DFT results

Task: estimate the DFT-PBE result for AgCuZn2(110) in P4/mmm, tetragonal (slab thickness = 8.5 Å).
Answer: mean distance to the nearest neighbour 2.591 Å, distance between the film's outermost nuclei 6.452 Å and shortest distance between two atoms 2.511 Å

Task: estimate the DFT-PBEsol result for C_i⁰ in L12 Ag3In (32-atom supercell, In-rich conditions).
Answer: formation energy 3.79 eV

Q: What does DFT-PBE give for Ga_Al in In5AlP5As in P3m1, trigonal (substitution level 1/4) (remark: doubtful: it includes the strain energy of another functional's geometry)?
A: The substitution energy is 0.45 eV.

Q: What does DFT-PBEsol give for a 2D sheet of SbInSe2Te (remark: doubtful)?
A: The electron affinity is 4.12 eV.

Q: What does PET-MAD-S 1.6 (machine-learned potential) give for In5NAs4 in R3m, rhombohedral?
A: The formation energy is -0.18 eV/atom.

Q: What does HSE06@PBE give for a 2D sheet of H4CdZnO4 in P2/m, monoclinic (2-layer-thick film)?
A: The ionization energy is 5.41 eV.

Task: estimate the PBE+D3 result for Bi2ZnS4 in I-42d, tetragonal.
Answer: hole mass (harmonic mean over directions) 1.905 m_e

Q: What does DFT-PBE give for LaSbTe(100) in P4/nmm, tetragonal (slab thickness = 4.4 Å)?
A: The electron affinity is 4.72 eV.

Task: estimate the DFT (LDA) result for the (100) surface of NiSb2 in Pnnm (10.4 Å film).
Answer: density of states within about 0.2 eV of the Fermi level 0.359 states/eV per atom

Q: What does DFT (LDA) give for ordered ZnSe0.5Te0.5(11-20) in P3m1, trigonal (slab thickness = 4.1 Å)?
A: The calculated band gap is 2.69 eV.
Experiment gives bulk ZnSe0.5Te0.5 (alloy, F-43m) a band gap of 2.12 eV.

Task: estimate the rSCAN result for Al_Ge in GeSi5 in P-1, triclinic (substitution level 1/4) (remark: doubtful: it includes the strain energy of another functional's geometry).
Answer: substitution energy 0.78 eV

Q: What does DFT (LDA) give for FePdNi(010) in Imm2, orthorhombic (slab thickness = 3.5 Å)?
A: The net magnetic moment is 1.41 μB/atom.

Task: estimate the DFT-PBE result for WAl4(110) in I4/m, tetragonal (slab thickness = 4.6 Å).
Answer: calculated band gap 0.00 eV

Task: estimate the WC result for Nb4CN3 in Cmmm.
Answer: density of states within about 0.4 eV of the Fermi level 0.415 states/eV per atom

Q: What does PET-MAD-S 1.6 (machine-learned potential) give for AlIn2F9 in P-3m1, trigonal?
A: The elastic Debye temperature is 460.1 K.

Task: estimate the HSE06@PBE result for a 2D sheet of germanium phosphide (GeP) in C2/m, monoclinic (3-layer-thick film).
Answer: calculated smallest direct gap 1.282 eV
In experiments on bulk GeP (C2/m), the band gap is 0.9 eV.

Q: What does DFT-PBE give for the (11-20) surface of AuCuSn2 in P-3m1 (4.3 Å film)?
A: The surface energy is 0.62 J/m2.

Q: What does AM05 give for ordered Cd0.5Zn0.5Se(11-20) in R3m, rhombohedral (slab thickness = 4.1 Å)?
A: The electron affinity is 3.35 eV.

Task: estimate the MS2 result for Fe_V in KNaVF6 in F-43m, cubic (substitution level 1/4).
Answer: net spin moment of the cell 2.014 μB and largest spin moment on one atom 0.677 μB

Task: estimate the DFT-HSE06 result for Ge2CO2 in I-4m2, tetragonal.
Answer: calculated band gap 2.77 eV

Task: estimate the r2SCAN+D3(BJ) result for a 2D sheet of 1T-tin diselenide in P-3m1, trigonal (2-layer-thick film).
Answer: calculated band gap 1.02 eV
When bulk SnSe2 (CdI2 type (C6), P-3m1) is measured, the band gap is 1.0 eV (indirect).

Q: What does DFT-PBE give for GeSiCSn(11-20) in R3m, rhombohedral (slab thickness = 3.7 Å) (remark: doubtful: it includes the strain energy of another functional's geometry)?
A: The surface energy is 0.85 J/m2.

Q: What does rev-vdW-DF2 give for SnPtS2Se2 in C2/m, monoclinic (remark: doubtful: it includes the strain energy of another functional's geometry)?
A: The formation energy is -0.37 eV/atom.

Q: What does DFT (LDA) give for Cu3Au-type Au3Li(111) (slab thickness = 6.9 Å) (remark: doubtful)?
A: The density of states within about 0.2 eV of the Fermi level is 0.410 states/eV per atom.